How well do first-principles methods describe SrHg2 (Imma)?

Volume
- calculated, r2SCAN meta-GGA: 28.36 Å³/atom
- experiment: 26.81 Å³/atom (diffraction)